DFT results

Within PBE+D3, LiMg2Tl (Fm-3m) is found to have an electronic DOS in a window of about ±0.2 eV centered on the Fermi energy of 0.292 states/eV per atom and an average Fermi velocity of 7.286 10⁵ m/s.
InGaN2 (P3m1) was studied in GFN1-xTB (tight binding) (remark: without LO-TO splitting), where its highest Γ-point phonon frequency equals 466 cm⁻¹.
rock-salt silver bromide (Fm-3m) was studied in AM05, where its volume equals 23.5 Å^3/atom. As measured, it has a volume of 24.07 Å³/atom (diffraction).
Lu2AsPO8 (I-4m2) was studied in SevenNet-0+D3(BJ) (machine-learned potential), where its volume equals 12.0 Å^3/atom.
WTiO4 (Pmn21) (applied [010]–[001] shear of +2.4%) was studied in DFT-PBE, where its mean NN distance equals 1.949 angstrom, its smallest first-neighbour distance of oxygen equals 1.894 angstrom and its maximum distance from O to its first-shell neighbors equals 2.150 angstrom.
Within PET-OMat-S (machine-learned potential), Ga2Al2N3P (P3m1) is found to have an elastic modulus C44 of 71.83 GPa.
Within rVV10, AuAlO2 (P4/mmm) is found to have a volume of 13.2 Å^3/atom.
Within DFT-r2SCAN, MgPbF6 (P4/mmm) (under 6 GPa) is found to have a relative volume change of -7.412 %.
Within DFT-PBE, Cu2AlGaO4 (P-3m1) is found to have an elastic modulus C33 of 485.6 GPa, an elastic modulus C44 of 33.80 GPa, a Poisson's ratio from the Hill-averaged bulk and shear moduli of 0.313, a polycrystalline longitudinal sound velocity of 6.724 km s⁻¹, a vt (polycrystal) of 3.508 km s⁻¹ and an elastic-constant Debye temperature TD of 528.0 K.
Ge2SeTe (Pmn21) (applied [001]–[010] shear of +1.12%) was studied in DFT (LDA), where its calculated Eg equals 0.00 eV.
Within DFT-PBE, an ultrathin sheet of SnZrSe2Te2 (remark: doubtful) is found to have an electronic DOS in a window of about ±0.2 eV centered on the Fermi energy of 0.209 states/eV per atom.
K2TaNbO6 (Amm2) (biaxially strained by -0.75% in the (001) plane) was studied in DFT-PBEsol (remark: without LO-TO splitting), where its highest Γ-point phonon frequency equals 882 cm⁻¹.
CrMn3Te4 (C2/m) was studied in MACE-MPA-0 (machine-learned potential), where its volume equals 23.6 Å^3/atom.
Within DFT-PBE, BaSrIn2O5 (Cc) is found to have an enthalpy of formation of -2.07 eV per atom.
Within PET-MAD-S 1.6+D3(BJ) (machine-learned potential), InGaAlP3 (P3m1) is found to have a volume of 21.8 Å^3/atom.
Hf3SnO8 (P-4m2) (at 12 GPa) was studied in GW (G₀W₀@PBE), where its calculated Eg equals 4.09 eV.
Within PET-OMAD-S (machine-learned potential), RbKCl2 (P4/mmm) (-1.6% uniaxial deformation along [001]) is found to have an E_strain of 1.016 meV per atom and a uniaxial stress σ (positive in tension) of -0.738 GPa.
Within PBE+U, MgY2CrO6 (P21/c) is found to have a calculated E_CBM − E_VBM over the mesh k-points only (may exceed the true Eg, taken as 0 if below 0.1 eV) of 1.11 eV.
An ultrathin sheet of NaSbSeTe (uniaxially strained by +2.4% along a shortest lattice vector) was studied in DFT-PBEsol, where its a-axis length equals 4.329 angstrom, its b lattice parameter equals 4.212 angstrom, its mean NN distance equals 2.756 angstrom, its vertical height h between the lowest and highest atoms equals 9.503 angstrom, its smallest first-neighbour distance of sodium equals 3.019 angstrom and its maximum distance from Na to its first-shell neighbors equals 3.261 angstrom.
Within DFT-r2SCAN, Ba3O2Se (P-3m1) is found to have a CBM effective mass of 0.49 m_0.
Within PET-OMat-S (machine-learned potential), ScInAlN3 (P3m1) (remark: without LO-TO splitting) is found to have a highest Γ-point phonon frequency of 644 cm⁻¹.
CdMnTe2 (Cm) was studied in HSE03, where its largest atomic spin magnetic moment equals 4.417 Bohr magnetons.
Pb2SbVO6 (Amm2) was studied in LAK, where its electronic DOS in a window of about ±0.2 eV centered on the Fermi energy equals 0.271 states/eV per atom, its spin polarization P close to the Fermi level equals 85.19 % and its largest atomic spin magnetic moment equals 1.615 Bohr magnetons.
Within PET-MAD-S 1.6 (machine-learned potential), HfTaW2Mo2 (Imm2) is found to have a Voigt–Reuss–Hill shear modulus of 78.10 GPa and a Hill Young's modulus EH of 207.1 GPa.